Within r2SCAN+rVV10, 2H-tantalum diselenide is found to have a density of states N(E) averaged over approximately E_F ± 0.4 eV of 0.624 states/eV per atom.

Nb substituting for Pt in L12 MnPt3 [Pm-3m] (1 in 24) was studied in r²SCAN, where its density of states N(E) averaged over approximately E_F ± 0.4 eV equals 0.581 states/eV per atom, its near-E_F spin polarization equals 9.37 % and its maximum local spin moment equals 4.147 Bohr magnetons.

A neutral W vacancy (V_W) (site 3 of 4) in TaW₂N₃ [P3m1] (48-atom cell) was studied in r2SCAN+rVV10, where its density of states N(E) averaged over approximately E_F ± 0.4 eV equals 0.470 states/eV per atom.

C substituting for B in W2FeB2 [P4/mbm] (1 in 12) was studied in TM, where its density of states N(E) averaged over approximately E_F ± 0.4 eV equals 0.468 states/eV per atom, its near-E_F spin polarization equals -18.20 %, its total magnetization of the cell equals 10.59 Bohr magnetons and its maximum local spin moment equals 1.665 Bohr magnetons.

Within GGA-PBEsol, Cd on the Pd site (Cd_Pd) (next to 8 Pd and 4 Sn) in Pd₂AgSn [P4/mmm] (1 in 16) is found to have a density of states N(E) averaged over approximately E_F ± 0.4 eV of 0.478 states/eV per atom.

Within HSE, a neutral Mo vacancy (V_Mo) (site 2 of 2) in TiMo₂Si₂C₅ [R3m] (40-atom cell) is found to have a density of states N(E) averaged over approximately E_F ± 0.4 eV of 0.226 states/eV per atom.

Within HSE, Y₄NiRu₃Ga [Cm] is found to have a density of states N(E) averaged over approximately E_F ± 0.4 eV of 0.492 states/eV per atom.

Neutral antisite Sr on the Ba sublattice (Sr_Ba) in BaSr₂Mg [C2/m] (32-atom cell) was studied in optB88-vdW, where its density of states N(E) averaged over approximately E_F ± 0.4 eV equals 1.050 states/eV per atom.

Within GGA-PBEsol, Zr substituting for V in Ta2V3Mo [R-3m] (1 in 12) (remark: doubtful: the average over energy may be far from the value at the Fermi level itself, and can even change the other way) is found to have a density of states N(E) averaged over approximately E_F ± 0.4 eV of 0.805 states/eV per atom.

Within GGA-PBEsol, Ag substituting for Zn in RuRhZnSn [F-43m] (1 in 8) is found to have a density of states N(E) averaged over approximately E_F ± 0.4 eV of 0.437 states/eV per atom.

A neutral Mg vacancy in MgAu5Ag2 [C2/m] (32-atom cell) was studied in SOGGA11, where its density of states N(E) averaged over approximately E_F ± 0.4 eV equals 0.296 states/eV per atom.

Within GGA-PBEsol, TaPd₉Sb₂ [P4/mmm] is found to have a density of states N(E) averaged over approximately E_F ± 0.4 eV of 0.538 states/eV per atom.

Within GGA-PBEsol, Mo on the vanadium site (Mo_V) in ZrVAg [P4/nmm] (1 in 8) is found to have a density of states N(E) averaged over approximately E_F ± 0.4 eV of 0.865 states/eV per atom.

Within GGA-PBEsol, Pb on the Ag site (Pb_Ag) (12-fold site) in YAg₈Al₄ [C2/m] (1 in 16) is found to have a density of states N(E) averaged over approximately E_F ± 0.4 eV of 0.319 states/eV per atom.

Within vdW-DF3-opt2, Ag on the Au site (Ag_Au) in Co₂AuSi₄ [R-3m] (1 in 4) is found to have a density of states N(E) averaged over approximately E_F ± 0.4 eV of 0.381 states/eV per atom.

Within mBEEF, TiNbSi [Ima2] is found to have a density of states N(E) averaged over approximately E_F ± 0.4 eV of 0.610 states/eV per atom and a mixing energy relative to Ti₂Si and Nb₂Si in the I4/mcm structure of -22.06 meV atom⁻¹.

Within HSE, Lu on the In site (Lu_In) in fluorite-type AuIn₂ (1 in 16) is found to have a density of states N(E) averaged over approximately E_F ± 0.4 eV of 0.292 states/eV per atom.

Within MS0, Ir on the Hf site (Ir_Hf) (13-fold site) in Hf₅Te₄ [I4/m] (1 in 15) is found to have a density of states N(E) averaged over approximately E_F ± 0.4 eV of 0.568 states/eV per atom.

MgNiIn [Pnma] was studied in r²SCAN, where its density of states N(E) averaged over approximately E_F ± 0.4 eV equals 0.458 states/eV per atom.

CrPt₃ [P6₃/mmc] was studied in r2SCAN+rVV10, where its density of states N(E) averaged over approximately E_F ± 0.4 eV equals 1.067 states/eV per atom, its near-E_F spin polarization equals 48.24 % and its maximum local spin moment equals 3.156 Bohr magnetons. Experiment gives CrPt3 (Pm-3m) an ordered moment of 2.88 μB (for Cr, polarized neutron diffraction).

W on the Nb site (W_Nb) in TiNbV₄ [F-43m] (1 in 4) was studied in BLYP, where its density of states N(E) averaged over approximately E_F ± 0.4 eV equals 1.488 states/eV per atom.

Within r²SCAN, Nb on the Ta site (Nb_Ta) in ZrTaIr₂Si₂ [P2₁/m] (1 in 4) is found to have a density of states N(E) averaged over approximately E_F ± 0.4 eV of 0.449 states/eV per atom.

Within HSE12s, a neutral Sn vacancy in WTiSn2S8 [C2/m] (24-atom cell) is found to have a density of states N(E) averaged over approximately E_F ± 0.4 eV of 0.243 states/eV per atom.

Within r2SCAN+rVV10, Co on the Ni site (Co_Ni) in HfNiSi₂ [P4/nmm] (1 in 8) is found to have a density of states N(E) averaged over approximately E_F ± 0.4 eV of 0.519 states/eV per atom, a near-E_F spin polarization of 2.55 %, a total magnetization of the cell of 2.11 Bohr magnetons and a maximum local spin moment of 1.075 Bohr magnetons.

NbV₃N₅ [Cm] was studied in TASK, where its density of states N(E) averaged over approximately E_F ± 0.4 eV equals 0.389 states/eV per atom.

Lu on the Sc site (Lu_Sc) in Sc₂Mn₃Fe [P6₃/mmc] (1 in 12) was studied in GGA-PBEsol, where its density of states N(E) averaged over approximately E_F ± 0.4 eV equals 1.128 states/eV per atom, its near-E_F spin polarization equals 3.36 %, its total magnetization of the cell equals 8.538 Bohr magnetons and its maximum local spin moment equals 0.988 Bohr magnetons.

MoCr₂ [Fd-3m] was studied in r²SCAN, where its density of states N(E) averaged over approximately E_F ± 0.4 eV equals 1.247 states/eV per atom.

Cu substituting for Ag (site 2 of 3) in PtAg5 [P-6m2] (1 in 20) was studied in MS0 (remark: doubtful), where its density of states N(E) averaged over approximately E_F ± 0.4 eV equals 0.352 states/eV per atom.

Within r2SCAN+SOC, Bi₃AsSe₂ [C2/c] is found to have a density of states N(E) averaged over approximately E_F ± 0.4 eV of 0.451 states/eV per atom.

Cl on the Se site (Cl_Se) in In₂TeSe [R-3m] (1 in 7) was studied in r²SCAN, where its density of states N(E) averaged over approximately E_F ± 0.4 eV equals 0.453 states/eV per atom.

Within TM, InBi (indium bismuthide) [P4/nmm] is found to have a density of states N(E) averaged over approximately E_F ± 0.4 eV of 0.355 states/eV per atom.

Within r2SCAN+SOC, Sr₂PtAuAl₁₂ [I4/mmm] is found to have a density of states N(E) averaged over approximately E_F ± 0.4 eV of 0.231 states/eV per atom.